{"formula": "orthorhombic carbon tetrafluoride (CF4)", "sg": "Fdd2, No. 43", "xc": "rev-vdW-DF2", "crystallographic density Dx [g/cm3]": 2.234, "⟨dNN⟩ [Å]": 1.342}
{"formula": "TiPt2Se5Te", "sg": "Cm", "xc": "r²SCAN+rVV10", "crystallographic density Dx [g/cm3]": 7.538, "⟨dNN⟩ [Å]": 2.514, "a-axis length [Å]": 6.283, "lattice constant b [Å]": 10.98, "lattice parameter c [Å]": 6.452, "cell angle beta (conventional cell) [deg]": 108.1}
{"formula": "cubic SmAgO3", "sg": "Pm-3m, No. 221", "xc": "DFT (PBEsol)", "crystallographic density Dx [g/cm3]": 7.979, "⟨dNN⟩ [Å]": 2.163, "a-axis length [Å]": 3.994, "mean distance between the silver site and the 6 closest atoms [Å]": 1.997}
{"formula": "Sn2Se3", "sg": "C2/c", "xc": "DFT (PBEsol)", "crystallographic density Dx [g/cm3]": 6.091, "⟨dNN⟩ [Å]": 2.611, "a-axis length [Å]": 9.230, "lattice constant b [Å]": 7.204, "lattice parameter c [Å]": 8.085, "cell angle beta (conventional cell) [deg]": 105.8}
{"formula": "Gd2Cu2AlGa5", "sg": "Amm2", "xc": "DFT (PBEsol)", "crystallographic density Dx [g/cm3]": 7.733, "⟨dNN⟩ [Å]": 2.501, "a-axis length [Å]": 5.821, "lattice constant b [Å]": 5.819, "lattice parameter c [Å]": 10.36, "d_avg (Gd site to first-shell neighbours) [Å]": 3.241}
{"formula": "monoclinic PbGe3Te4", "sg": "Pm, No. 6", "xc": "HSE06 hybrid DFT", "crystallographic density Dx [g/cm3]": 6.569, "⟨dNN⟩ [Å]": 2.854}
{"formula": "TmAgTe2", "sg": "R-3m", "xc": "DFT (PBEsol)", "crystallographic density Dx [g/cm3]": 8.094, "⟨dNN⟩ [Å]": 2.994, "a-axis length [Å]": 4.360, "lattice parameter c [Å]": 19.89, "mean distance between the silver site and the 6 closest atoms [Å]": 2.974, "observed": "TmAgTe2 (trigonal, CuScS2 type, P3m1): density = 7.93 g/cm³ (X-ray)"}
{"formula": "rhombohedral Pb4ZnS5", "sg": "R-3m, No. 166", "xc": "HSE06 hybrid DFT", "crystallographic density Dx [g/cm3]": 7.220, "⟨dNN⟩ [Å]": 2.869, "a-axis length [Å]": 4.078, "lattice parameter c [Å]": 50.52, "mean distance between the zinc site and the 6 closest atoms [Å]": 2.684}
{"formula": "L12 PuPd3", "xc": "DFT (PBEsol)", "remark": "not the ground state", "crystallographic density Dx [g/cm3]": 13.81, "⟨dNN⟩ [Å]": 2.882, "a-axis length [Å]": 4.076, "mean distance between the palladium site and the 12 closest atoms [Å]": 2.882, "observed": "a = 4.105 Å (cubic AuCu3 type)"}
{"formula": "Pb3STe2", "sg": "P-3m1", "xc": "r2SCAN meta-GGA", "crystallographic density Dx [g/cm3]": 7.880, "⟨dNN⟩ [Å]": 3.140, "a-axis length [Å]": 4.488, "lattice parameter c [Å]": 10.98, "d_avg (Pb site to first-shell neighbours) [Å]": 3.180}
{"formula": "FeAl", "sg": "Pm-3m", "case": "-2% uniaxial strain along [110]", "xc": "DFT (PBEsol)", "crystallographic density Dx [g/cm3]": 6.028, "⟨dNN⟩ [Å]": 2.441, "shortest Al–neighbor distance in the first coordination shell [Å]": 2.441, "distance from aluminum to the furthest atom in its first coordination sphere [Å]": 2.472, "mean transverse strain ε_trans [%]": 0.537, "observed": "unstrained FeAl (Pm-3m): density = 5.56 g/cm³"}
{"formula": "MgGa2SnN4", "sg": "Amm2", "xc": "HSE06 hybrid DFT", "crystallographic density Dx [g/cm3]": 5.577, "⟨dNN⟩ [Å]": 1.971}
{"formula": "rhombohedral AgInBi", "sg": "R3m, No. 160", "xc": "r2SCAN meta-GGA", "crystallographic density Dx [g/cm3]": 9.408, "⟨dNN⟩ [Å]": 2.954, "a-axis length [Å]": 3.509, "lattice parameter c [Å]": 21.43, "mean distance between the bismuth site and the 12 closest atoms [Å]": 3.384}
{"formula": "triclinic Cd8GaSi", "sg": "P1, No. 1", "xc": "DFT (PBEsol)", "crystallographic density Dx [g/cm3]": 7.981, "⟨dNN⟩ [Å]": 2.812, "a-axis length [Å]": 5.068, "lattice constant b [Å]": 6.102, "lattice parameter c [Å]": 7.428, "d_avg (Cd site to first-shell neighbours) [Å]": 3.078}
{"formula": "WRe2S2Se4", "sg": "P3m1", "xc": "r²SCAN+D3(BJ)", "crystallographic density Dx [g/cm3]": 8.784, "⟨dNN⟩ [Å]": 2.482, "a-axis length [Å]": 3.217, "lattice parameter c [Å]": 19.75, "mean distance between the rhenium site and the 6 closest atoms [Å]": 2.517}
{"formula": "rhombohedral ordered NbGa0.5Al1.5", "sg": "R-3m, No. 166", "xc": "r2SCAN meta-GGA", "crystallographic density Dx [g/cm3]": 5.970, "⟨dNN⟩ [Å]": 2.680, "a-axis length [Å]": 5.130, "lattice parameter c [Å]": 12.32, "mean distance between the niobium site and the 16 closest atoms [Å]": 3.022}
{"formula": "HfSnPt2S8", "sg": "P2/m", "xc": "rev-vdW-DF2", "crystallographic density Dx [g/cm3]": 6.348, "⟨dNN⟩ [Å]": 2.441, "a-axis length [Å]": 8.217, "lattice constant b [Å]": 3.621, "lattice parameter c [Å]": 8.327, "cell angle beta (conventional cell) [deg]": 94.84}
{"formula": "tetragonal Y2PdMn3In4", "sg": "P-4m2, No. 115", "xc": "r2SCAN meta-GGA", "remark": "doubtful: two programs disagree under PBEsol", "crystallographic density Dx [g/cm3]": 6.792}
{"formula": "tetragonal Nb2MoWSe10", "sg": "P-4m2, No. 115", "xc": "r2SCAN meta-GGA", "crystallographic density Dx [g/cm3]": 5.038, "⟨dNN⟩ [Å]": 2.319, "a-axis length [Å]": 8.773, "lattice parameter c [Å]": 5.376, "d_avg (Se site to first-shell neighbours) [Å]": 2.431}
{"formula": "rhombohedral AlCuS2", "sg": "R-3m, No. 166", "xc": "HSE06 hybrid DFT", "crystallographic density Dx [g/cm3]": 3.454, "⟨dNN⟩ [Å]": 2.216, "a-axis length [Å]": 3.539, "lattice parameter c [Å]": 20.56, "mean distance between the aluminum site and the 6 closest atoms [Å]": 2.409, "observed": "AlCuS2 (chalcopyrite, I-42d): density = 3.47 g/cm³"}
{"formula": "orthorhombic MoCr2InB4", "sg": "Pmmm, No. 47", "xc": "r2SCAN meta-GGA", "crystallographic density Dx [g/cm3]": 7.443, "⟨dNN⟩ [Å]": 2.019, "a-axis length [Å]": 2.982, "lattice constant b [Å]": 3.024, "lattice parameter c [Å]": 8.859, "mean distance between the molybdenum site and the 12 closest atoms [Å]": 2.356}
{"formula": "tetragonal Zn4SSeTe2", "sg": "P-4m2, No. 115", "xc": "DFT (PBEsol)", "crystallographic density Dx [g/cm3]": 5.372, "⟨dNN⟩ [Å]": 2.469, "a-axis length [Å]": 4.101, "lattice parameter c [Å]": 11.54, "mean distance between the zinc site and the 4 closest atoms [Å]": 2.510}
{"formula": "cubic TiMoMn4", "sg": "F-43m, No. 216", "case": "-0.8% biaxial strain in the (001) plane", "xc": "r2SCAN meta-GGA", "crystallographic density Dx [g/cm3]": 8.246, "⟨dNN⟩ [Å]": 2.450, "shortest Mo–neighbor distance in the first coordination shell [Å]": 2.744, "distance from molybdenum to the furthest atom in its first coordination sphere [Å]": 2.876, "ε⊥ (normal to the (001) plane) [%]": 1.178}
{"formula": "hexagonal BaSrPt2Si2", "sg": "P-6m2, No. 187", "xc": "r2SCAN meta-GGA", "crystallographic density Dx [g/cm3]": 7.602, "⟨dNN⟩ [Å]": 2.740, "a-axis length [Å]": 4.148, "lattice parameter c [Å]": 39.36, "mean distance between the platinum site and the 3 closest atoms [Å]": 2.395}